- orthorhombic Nb$_2$VN$_5$ [No. 63]: hybrid DFT (HSE06) calculated bandgap 1.15 eV
- cubic Au$_3$TaTe$_4$ [No. 215]: DD-r2SCANH with spin-orbit coupling calculated bandgap 1.74 eV
- orthorhombic NaCaVO$_4$ [No. 63]: DFT (r2SCAN) calculated bandgap 4.09 eV
- Nb2O4BrF [Cm]: hybrid DFT (HSE06) calculated bandgap 2.79 eV
- monoclinic K$_2$HfS$_2$F$_2$ [No. 12]: hybrid DFT (HSE06) calculated bandgap 2.90 eV
- monoclinic KIn$_2$P$_2$ [No. 10]: DFT (r2SCAN) calculated bandgap 0.88 eV
- tetragonal ThCuAsO [No. 129]: hybrid DFT (HSE06) calculated bandgap 0.00 eV
- CoTaO₄ [P2/c, no. 13]: DD-r2SCANH with spin-orbit coupling calculated bandgap 3.09 eV
- cubic YMgIr$_4$ [No. 216]: DFT (r2SCAN) calculated bandgap 0.00 eV
- KSrAu2Sb2 [P-3m1]: r2SCAN+rVV10 calculated bandgap 0.00 eV
- orthorhombic Li$_2$CO$_3$ [No. 36]: hybrid DFT (HSE06) calculated bandgap 7.32 eV [observed: Li2CO3 (C2/c): optical gap = 7.5 eV (roughly, between 7.1 and 7.6 eV by the onset's assumed shape, at 295 K, by reflection electron energy loss spectroscopy)]
- Na3As-type Li$_3$P: hybrid DFT (HSE06) calculated bandgap 1.30 eV